Calculated properties

crystal & space group & system & theory & result & measured \\
\hline
tetragonal ClMgP$_{3}$Zr$_{2}$ & P4/mmm, #123 & - & PBEsol & elastic constant C33 221.3 GPa; elastic constant C44 29.90 GPa; Poisson's ratio (Hill average) 0.275; longitudinal speed of sound in a polycrystal 6.402 km/s; transverse speed of sound in a polycrystal 3.569 km/s; elastic Debye temperature 435.8 K & - \\
GaSc2N3 & P3m1 & - & PBE & elastic constant C33 136.9 GPa; elastic constant C44 64.82 GPa; Poisson's ratio (Hill average) 0.337; longitudinal speed of sound in a polycrystal 7.054 km/s; transverse speed of sound in a polycrystal 3.495 km/s; elastic Debye temperature 489.9 K & - \\
layered lithium cobalt oxide & - & - & revPBE & elastic constant C33 209.6 GPa; elastic constant C44 55.84 GPa; Poisson's ratio (Hill average) 0.251; longitudinal speed of sound in a polycrystal 7.246 km/s; transverse speed of sound in a polycrystal 4.179 km/s; elastic Debye temperature 678.5 K & Poisson's ratio = 0.24 (pulse-echo ultrasound), longitudinal speed of sound = 6.961 km/s (polycrystal, 95% dense, ultrasonic pulse-echo), transverse speed of sound = 4.088 km/s (polycrystal, 95% dense, ultrasonic pulse-echo) \\
tetragonal In$_{4}$NSb$_{3}$ & P-4m2, #115 & - & PBEsol & elastic constant C33 66.20 GPa; elastic constant C44 21.89 GPa; Poisson's ratio (Hill average) 0.365; Vickers hardness (empirical estimate) 2.400 GPa; longitudinal speed of sound in a polycrystal 3.509 km/s; transverse speed of sound in a polycrystal 1.618 km/s & - \\
tetragonal ordered AlAs$_{0.5}$P$_{0.5}$ & P-4m2, #115 & - & PBE & elastic constant C33 113.9 GPa; elastic constant C44 56.10 GPa; Poisson's ratio (Hill average) 0.255; Vickers hardness (empirical estimate) 6.596 GPa; longitudinal speed of sound in a polycrystal 6.656 km/s; transverse speed of sound in a polycrystal 3.816 km/s & - \\
SnSi2 & I-4m2 & on the lattice of GeSi2 & PBEsol & elastic constant C33 162.5 GPa; elastic constant C44 43.08 GPa; Poisson's ratio (Hill average) 0.379; longitudinal speed of sound in a polycrystal 6.250 km/s; transverse speed of sound in a polycrystal 2.764 km/s; elastic Debye temperature 337.5 K & - \\
hexagonal ordered W$_{0.75}$Mo$_{0.25}$O$_{2}$ & P-6m2, #187 & - & rVV10 & elastic constant C33 67.53 GPa; elastic constant C44 11.86 GPa & - \\
hexagonal zinc selenide & - & - & PBE+D3(BJ) & elastic constant C33 122.9 GPa; elastic constant C44 21.98 GPa; Poisson's ratio (Hill average) 0.314; longitudinal speed of sound in a polycrystal 4.337 km/s; transverse speed of sound in a polycrystal 2.260 km/s; elastic Debye temperature 265.2 K & ZnSe (F-43m): longitudinal speed of sound = 4.58 km/s, transverse speed of sound = 2.46 km/s; ZnSe (cubic, F-43m): Debye temperature = 273 K (300 K); ZnSe (zinc blende, F-43m): Poisson's ratio = 0.28 \\
hexagonal MoN$_{2}$Zr & P-6m2, #187 & - & PBEsol & elastic constant C33 435.3 GPa; elastic constant C44 149.6 GPa; Poisson's ratio (Hill average) 0.303; longitudinal speed of sound in a polycrystal 7.651 km/s; transverse speed of sound in a polycrystal 4.070 km/s; elastic Debye temperature 614.4 K & - \\
cristobalite-like boron phosphate & - & - & LDA & elastic constant C33 173.9 GPa; elastic constant C44 69.06 GPa; Poisson's ratio (Hill average) 0.124; longitudinal speed of sound in a polycrystal 7.085 km/s; transverse speed of sound in a polycrystal 4.642 km/s; elastic Debye temperature 699.6 K & - \\
rhombohedral BiInSb$_{2}$Te$_{6}$ & R3m, #160 & - & LDA & elastic constant C33 49.34 GPa; elastic constant C44 12.73 GPa & - \\
rhombohedral ordered Mg$_{0.5}$Cd$_{0.5}$S & R3m, #160 & - & PBE & elastic constant C33 90.47 GPa; elastic constant C44 15.96 GPa; Poisson's ratio (Hill average) 0.348; longitudinal speed of sound in a polycrystal 4.824 km/s; transverse speed of sound in a polycrystal 2.328 km/s; elastic Debye temperature 268.1 K & - \\
NaNbO2 & P63/mmc & - & optB88-vdW & elastic constant C33 257.1 GPa; elastic constant C44 83.65 GPa & - \\
tetragonal ordered Ge$_{0.9}$Si$_{0.1}$ & I-4m2, #119 & - & LDA & elastic constant C33 126.4 GPa; elastic constant C44 65.34 GPa; Poisson's ratio (Hill average) 0.214; Vickers hardness (empirical estimate) 8.032 GPa; longitudinal speed of sound in a polycrystal 5.321 km/s; transverse speed of sound in a polycrystal 3.211 km/s & - \\
rhombohedral gallium fluoride (GaF$_{3}$) & R-3c, #167 & - & r2SCAN & elastic constant C33 154.0 GPa; elastic constant C44 76.28 GPa; Poisson's ratio (Hill average) 0.108; longitudinal speed of sound in a polycrystal 5.108 km/s; transverse speed of sound in a polycrystal 3.385 km/s; elastic Debye temperature 488.1 K & - \\
tetragonal Ba$_{2}$BiNbO$_{6}$ & P4/mmm, #123 & - & PBEsol & elastic constant C33 236.3 GPa; elastic constant C44 41.53 GPa; Poisson's ratio (Hill average) 0.282; longitudinal speed of sound in a polycrystal 5.316 km/s; transverse speed of sound in a polycrystal 2.930 km/s; elastic Debye temperature 389.4 K & - \\
tetragonal thallium indium diselenide (TlInSe$_{2}$) & I4/mcm, #140 & - & LDA & elastic constant C33 87.01 GPa; elastic constant C44 15.61 GPa; Poisson's ratio (Hill average) 0.295; longitudinal speed of sound in a polycrystal 2.777 km/s; transverse speed of sound in a polycrystal 1.498 km/s; elastic Debye temperature 168.4 K & C33 = 83.54 GPa (single crystal, ultrasonic pulse-echo overlap), C44 = 11.88 GPa (single crystal, ultrasonic pulse-echo overlap) \\
8H-SiC & P63mc & started as P63mc & PBEsol & elastic constant C33 546.5 GPa; elastic constant C44 160.9 GPa; Poisson's ratio (Hill average) 0.171; Vickers hardness (empirical estimate) 28.19 GPa; longitudinal speed of sound in a polycrystal 12.10 km/s; transverse speed of sound in a polycrystal 7.619 km/s & SiC (phase not stated): Poisson's ratio = 0.19 (bulk value), Knoop hardness = 2400 kgf/mm² (polycrystal, approximate), longitudinal speed of sound = 12 km/s (ceramic, 298 K, hot-pressed), transverse speed of sound = 7.27 km/s (approximate) \\
tetragonal Ga$_{3}$P$_{2}$Sb & I-4m2, #119 & - & r2SCAN & elastic constant C33 119.1 GPa; elastic constant C44 57.01 GPa; Poisson's ratio (Hill average) 0.243; Vickers hardness (empirical estimate) 7.043 GPa; longitudinal speed of sound in a polycrystal 5.396 km/s; transverse speed of sound in a polycrystal 3.145 km/s & - \\
wurtzite cadmium selenide & - & - & r2SCAN & elastic constant C33 81.66 GPa; elastic constant C44 12.89 GPa; Poisson's ratio (Hill average) 0.368; longitudinal speed of sound in a polycrystal 3.608 km/s; transverse speed of sound in a polycrystal 1.647 km/s; elastic Debye temperature 179.9 K & C33 = 84.51 GPa (single crystal, 298 K), C44 = 13.15 GPa (single crystal, 298 K), Poisson's ratio = 0.37, longitudinal speed of sound = 3.68 km/s (polycrystal, 295 K, ultrasonic pulse-echo), transverse speed of sound = 1.54 km/s (300 K), Debye temperature = 182 K \\
Zn4ZrSb2As2 & P4/mmm & - & PBEsol & elastic constant C33 155.8 GPa; elastic constant C44 21.46 GPa & - \\
corundum-type In2O3 & R-3c & - & PBE & elastic constant C33 198.0 GPa; elastic constant C44 55.52 GPa & - \\
trigonal ordered Sc$_{0.5}$Al$_{0.5}$N & P3m1, #156 & - & PBE & elastic constant C33 196.5 GPa; elastic constant C44 67.29 GPa & - \\
In2AlBi3 & P3m1 & in the In2AlSb3 lattice & r2SCAN & elastic constant C33 94.76 GPa; elastic constant C44 16.79 GPa; Poisson's ratio (Hill average) 0.349; longitudinal speed of sound in a polycrystal 3.362 km/s; transverse speed of sound in a polycrystal 1.620 km/s; elastic Debye temperature 168.6 K & - \\